{"compound": "molybdenum diiodide", "space_group": "Cmce", "method": "optB88-vdW", "formation energy per atom [eV/atom]": -0.36, "experiment": "formation enthalpy -105 kJ/mol"}
{"compound": "scandium chromium oxide (Sc₃CrO₆)", "space_group": "R3̄", "method": "LAK", "formation energy per atom [eV/atom]": -3.53}
{"compound": "cesium cerium cadmium selenide (CsCeCdSe₃)", "space_group": "Cmcm", "method": "vdW-DF3-opt2", "formation energy per atom [eV/atom]": -1.34}
{"compound": "tin thiohypodiphosphate", "space_group": "Pc", "method": "rVV10", "formation energy per atom [eV/atom]": -0.41}
{"compound": "B33 ZrNi", "space_group": "Cmcm", "method": "BLYP", "formation energy per atom [eV/atom]": -0.54, "experiment": "formation enthalpy -97.1 kJ/mol (powder, calorimetry)"}
{"compound": "intermetallic IrSn₂", "space_group": "Fm3̄m", "method": "r2SCAN+D4", "formation energy per atom [eV/atom]": -0.31}
{"compound": "CrB-type YSi", "space_group": "Cmcm", "method": "GGA-PBEsol", "formation energy per atom [eV/atom]": -0.93, "experiment": "formation enthalpy -0.698 eV/atom (298 K)"}
{"compound": "sodium sulfite", "space_group": "P3̄", "method": "GGA-PBEsol", "formation energy per atom [eV/atom]": -1.73, "experiment": "formation enthalpy -260.6 kcal/mol (hexagonal)"}
{"compound": "3R-zirconium dichloride", "method": "optB86b-vdW", "formation energy per atom [eV/atom]": -1.92, "experiment": "ZrCl2 (phase not stated): formation enthalpy -502 kJ/mol (298.15 K)"}
{"compound": "cattierite (cobalt disulfide)", "method": "r2SCAN+D4", "formation energy per atom [eV/atom]": -0.51, "experiment": "formation enthalpy -140.2 kJ/mol (cattierite, 298 K)"}
{"compound": "alpha-ThSi2-type lanthanum disilicide", "space_group": "I4₁/amd", "method": "rVV10", "formation energy per atom [eV/atom]": -0.57, "experiment": "formation enthalpy -44.4 kcal/mol (298 K)"}
{"compound": "lithium trihydrogen selenite", "space_group": "Pc", "method": "DFT-LDA", "formation energy per atom [eV/atom]": -1.33, "experiment": "formation enthalpy -1371.7 kJ/mol, or -1.1847 eV/atom (single crystal, 298.15 K, solution calorimetry)"}
{"compound": "D022 niobium trialuminide", "space_group": "I4/mmm", "method": "rev-vdW-DF2", "formation energy per atom [eV/atom]": -0.42}
{"compound": "rock-salt hafnium carbide", "method": "GGA-PBEsol", "formation energy per atom [eV/atom]": -0.99, "experiment": "formation enthalpy -230.3 kJ/mol (B1, 298 K)"}
{"compound": "TlCuSe2", "space_group": "I-42d", "method": "HSE06+D3", "formation energy per atom [eV/atom]": -0.27, "experiment": "formation enthalpy -98 kJ/mol (at 298 K, by electromotive force measurements)"}
{"compound": "C14 zirconium dialuminide", "method": "HSE", "formation energy per atom [eV/atom]": -0.62, "experiment": "formation enthalpy -169 kJ/mol, or -0.584 eV per atom (give or take 0.023, at 298 K, by solution calorimetry)"}